Calculated properties

Q: What does MACE-MPA-0 (machine-learned potential) give for Mo1 N2 Nb1 (P4/mmm, No. 123)?
A: The volume is 11 Å^3/atom.

Task: estimate the DFT (r2SCAN) result for Al1 Ga1 N3 Y1 (P3m1, No. 156) (same cell size and shape as InGaAlN3).
Answer: effective mass of electrons 0.23 mₑ

Q: What does DFT (PBE) give for O1 Pt1 Te1 (P3m1, No. 156) (remark: doubtful: it includes the strain energy of another functional's geometry)?
A: The ΔEf is -0.2 eV atom⁻¹.

Q: What does DFT-LDA give for WTiO4 (I-4m2) (at 5 GPa)?
A: The N(E) within ~0.2 eV of EF is 0.279 states/eV per atom.

Task: estimate the DFT (PBE) result for HfSiO4 (Cmmm).
Answer: ΔEf -2.9 eV atom⁻¹
In experiments on HfSiO4 (I41/amd), the formation enthalpy is -2050 kJ/mol (powder, 298 K, drop solution calorimetry).

Task: estimate the DFT (r2SCAN) result for Cd1 K1 Sb1 (P4/nmm, No. 129) (uniaxial strain ε = -1.5% along [110]).
Answer: volume 32 Å^3/atom

Q: What does DFT (PBEsol) give for O1 Zn1?
A: The a is 3.238 angstrom, the cell length c is 5.226 angstrom, the D_calc is 5.698 g/cc and the mean distance to the closest neighbouring atom is 1.973 angstrom.
Experiment gives it a = 3.249, c = 5.204 Å (wurtzite) and a density of 5.6 g/cm³ (zincite, synthetic).

Task: estimate the EDIP (force field) result for 39R-SiC (biaxially strained by +3% in the (11-20) plane).
Answer: ΔE vs. the undeformed cell 27.52 meV atom⁻¹ and mean in-plane stress σ∥ (positive = tensile) 13.62 GPa

Task: estimate the optB88-vdW result for Al2 In1 N5 Sc2 (I4/mmm, No. 139).
Answer: effective mass of electrons 0.29 mₑ

Task: estimate the DFT (PBEsol) result for Na3Sb (Pmm2) (+2.4% uniaxial strain along [010], other dimensions held).
Answer: longitudinal stress in uniaxial tension (+) or compression (−) 1.029 GPa

Q: What does DFT (PBE) give for Bi2 Mn1 Na2 Zn1 (P-4m2, No. 115)?
A: The maximum local spin moment is 3.898 Bohr magnetons.

Task: estimate the DFT (r2SCAN) result for Ba2 Cu1 O6 Sb2 (I4/mmm, No. 139) (remark: doubtful: it includes the strain energy of another functional's geometry).
Answer: ΔEf -1.7 eV atom⁻¹

Task: estimate the DFT (PBEsol) result for Ag3 Mn2 Ni3 (P-4m2, No. 115) (remark: doubtful).
Answer: N(E) within ~0.2 eV of EF 0.334 states/eV per atom and DOS spin polarization near EF 16.20 %

Q: What does optB88-vdW give for Fe3NiB4 (Pm) (+1.6% biaxial strain in the (010) plane)?
A: The magnetic moment per atom is 0.3 μ_B/atom.

Task: estimate the SevenNet-0 (machine-learned potential) result for HfTaGeO6 (Imm2).
Answer: ΔEf -2.4 eV atom⁻¹

Q: What does DFT (PBEsol) give for In1 La1 O4 Sr1 (I4mm, No. 107)?
A: The ΔEf is -2.6 eV atom⁻¹.